Simulation summary

A two-dimensional (2D) nanosheet of VNb2Mo3S12 (ε_biax = +3% in plane) was studied in GGA-PBE, where its electronic density of states near the Fermi level (within about 0.2 eV) equals 0.428 states/eV per atom, its E_strained − E_unstrained equals 23.91 meV per atom and its average in-plane stress (tensile positive) equals 3.976 N/m.

RuTiSr2O6 in P4/mmm, no. 123 was studied in GGA-PBE, where its electronic density of states near the Fermi level (within about 0.2 eV) equals 0.342 states/eV per atom.

hexagonal tungsten mononitride in P-6m2, no. 187 was studied in GGA-PBEsol, where its electronic density of states near the Fermi level (within about 0.2 eV) equals 0.494 states/eV per atom and its average band velocity magnitude at E_F equals 7.251 10⁵ m/s.

Within GGA-PBE, MoHf3C4 in Pm-3m, no. 221 is found to have an electronic density of states near the Fermi level (within about 0.2 eV) of 0.360 states/eV per atom.

Within RPBE, B2 AlIr (remark: doubtful) is found to have an electronic density of states near the Fermi level (within about 0.2 eV) of 0.251 states/eV per atom.

InZr2C MAX phase (-1% uniaxial deformation along [0001]) was studied in GGA-PBEsol, where its electronic density of states near the Fermi level (within about 0.2 eV) equals 0.290 states/eV per atom, its E_strained − E_unstrained equals 1.230 meV per atom and its uniaxial stress (tension positive) equals -2.118 GPa.

hcp Cu in P63/mmc was studied in GGA-PBEsol, where its electronic density of states near the Fermi level (within about 0.2 eV) equals 0.338 states/eV per atom.

HfVN2 in P4/mmm was studied in WC, where its electronic density of states near the Fermi level (within about 0.2 eV) equals 0.707 states/eV per atom and its average band velocity magnitude at E_F equals 4.113 10⁵ m/s.

Within TPSS, AuSbAsI in R3m, no. 160 is found to have an electronic density of states near the Fermi level (within about 0.2 eV) of 0.609 states/eV per atom and an average band velocity magnitude at E_F of 5.824 10⁵ m/s.

TiTaSi2 in Cmmm, no. 65 was studied in GGA-PBE, where its electronic density of states near the Fermi level (within about 0.2 eV) equals 0.545 states/eV per atom and its average band velocity magnitude at E_F equals 4.412 10⁵ m/s.

Within PW91, Ni6CoMn in P4/mmm, no. 123 is found to have an electronic density of states near the Fermi level (within about 0.2 eV) of 1.089 states/eV per atom, a spin polarization near the Fermi level of -64.89 % and a maximum local spin moment of 3.371 Bohr magnetons.

Within PBE+D3(BJ), MoBr3 in P63/mcm (-0.8% biaxial strain in the (10-10) plane) is found to have an electronic density of states near the Fermi level (within about 0.2 eV) of 0.138 states/eV per atom, a spin polarization near the Fermi level of 28.10 %, a maximum local spin moment of 1.757 Bohr magnetons, an E_strained − E_unstrained of 0.830 meV per atom and a mean biaxial stress (tension positive) of -0.503 GPa.

Within GGA-PBEsol, In4Au in C2/m, no. 12 (+0.8% uniaxial deformation along [010]) is found to have an electronic density of states near the Fermi level (within about 0.2 eV) of 0.403 states/eV per atom, an E_strained − E_unstrained of 0.280 meV per atom and a uniaxial stress (tension positive) of 0.290 GPa.

SnCSi in Cm, no. 8 was studied in GGA-PBE, where its electronic density of states near the Fermi level (within about 0.2 eV) equals 0.179 states/eV per atom.

MgZrBi2 in R-3m (+1% uniaxial strain along [0001], other dimensions held) was studied in DFT-LDA, where its electronic density of states near the Fermi level (within about 0.2 eV) equals 0.461 states/eV per atom and its average band velocity magnitude at E_F equals 4.714 10⁵ m/s.

Within GGA-PBE, Ba2CoWO6 in Fm-3m (-1.5% biaxial strain in the (001) plane) is found to have an electronic density of states near the Fermi level (within about 0.2 eV) of 0.434 states/eV per atom, a spin polarization near the Fermi level of -99.76 % and a maximum local spin moment of 2.562 Bohr magnetons. When unstrained Ba2CoWO6 (cubic double perovskite, rock-salt ordered, Fm-3m) is measured, the ordered moment is 2 μB (powder, for Co, 2 K, neutron diffraction).

Re3B in Cmcm, no. 63 (under 3 GPa pressure) was studied in GGA-PBE, where its electronic density of states near the Fermi level (within about 0.2 eV) equals 0.552 states/eV per atom.

Within GGA-PBEsol, Co3La2 in Cmce, no. 64 (+2.4% uniaxial deformation along [001]) is found to have an electronic density of states near the Fermi level (within about 0.2 eV) of 0.907 states/eV per atom, a spin polarization near the Fermi level of -29.13 %, a maximum local spin moment of 0.827 Bohr magnetons, an E_strained − E_unstrained of 0.720 meV per atom and a uniaxial stress (tension positive) of 0.570 GPa. Experimentally, unstrained Co3La2 (Cmce) has an ordered moment of 0.35 μB (powder, for Co, neutron diffraction).

CdSnSe2 in P4mm, no. 99 was studied in DFT-LDA, where its electronic density of states near the Fermi level (within about 0.2 eV) equals 0.304 states/eV per atom and its average band velocity magnitude at E_F equals 3.822 10⁵ m/s.

Within DFT-LDA, Pt2Mo in Immm, no. 71 (shear strain of +4.5% between the [001] and [010] directions) is found to have an electronic density of states near the Fermi level (within about 0.2 eV) of 0.609 states/eV per atom and an average band velocity magnitude at E_F of 5.321 10⁵ m/s.

VAlN2H in P-6m2, no. 187 (biaxial ε_∥ = +2%, (0001) plane) was studied in GGA-PBEsol, where its electronic density of states near the Fermi level (within about 0.2 eV) equals 0.247 states/eV per atom, its spin polarization near the Fermi level equals -41.25 %, its maximum local spin moment equals 0.733 Bohr magnetons, its E_strained − E_unstrained equals 9.469 meV per atom and its mean biaxial stress (tension positive) equals 8.528 GPa.

Within GGA-PBEsol, Cr3Si-type PtNb3 is found to have an electronic density of states near the Fermi level (within about 0.2 eV) of 1.208 states/eV per atom.

Ge3Sn in C2/m (+3% shear strain between [001] and [010]) was studied in DFT-LDA, where its electronic density of states near the Fermi level (within about 0.2 eV) equals 0.088 states/eV per atom.

Within DFT-LDA, WFe7 in Im-3m, no. 229 (shear strain of +1.5% between the [110] and [001] directions) is found to have an electronic density of states near the Fermi level (within about 0.2 eV) of 0.651 states/eV per atom, a spin polarization near the Fermi level of 3.62 %, a maximum local spin moment of 2.306 Bohr magnetons, an E_strained − E_unstrained of 1.205 meV per atom and a shearing stress of 2.322 GPa.

Within DFT-LDA, ReMoSe4 in P-6m2, no. 187 is found to have an electronic density of states near the Fermi level (within about 0.2 eV) of 0.555 states/eV per atom.

Within r2SCAN+rVV10, ZrSiO in P4/nmm, no. 129 is found to have an electronic density of states near the Fermi level (within about 0.2 eV) of 0.164 states/eV per atom.

Within r2SCAN+rVV10, MoNbSe2Te2 in P-6m2, no. 187 (biaxial ε_∥ = +2%, (0001) plane) is found to have an electronic density of states near the Fermi level (within about 0.2 eV) of 0.566 states/eV per atom.

Within GGA-PBEsol, HfTiCN in P4/mmm, no. 123 (+0.8% uniaxial deformation along [001]) is found to have an electronic density of states near the Fermi level (within about 0.2 eV) of 0.304 states/eV per atom, an average band velocity magnitude at E_F of 6.484 10⁵ m/s, an E_strained − E_unstrained of 1.292 meV per atom and a uniaxial stress (tension positive) of 4.543 GPa.

GeBiGaSe4 in I-4m2, no. 119 was studied in r²SCAN, where its electronic density of states near the Fermi level (within about 0.2 eV) equals 0.130 states/eV per atom.

MoSiC2 in P3m1, no. 156 (under 8 GPa pressure) was studied in GGA-PBEsol, where its electronic density of states near the Fermi level (within about 0.2 eV) equals 0.407 states/eV per atom.

Within GGA-PBE, ReW in Cmmm, no. 65 (biaxial ε_∥ = -2%, (100) plane) is found to have an electronic density of states near the Fermi level (within about 0.2 eV) of 0.828 states/eV per atom, an average band velocity magnitude at E_F of 7.065 10⁵ m/s, an E_strained − E_unstrained of 17.38 meV per atom and a mean biaxial stress (tension positive) of -9.077 GPa.

Within GGA-PBEsol, GaZnHgAs2 in P2/m, no. 10 is found to have an electronic density of states near the Fermi level (within about 0.2 eV) of 0.361 states/eV per atom.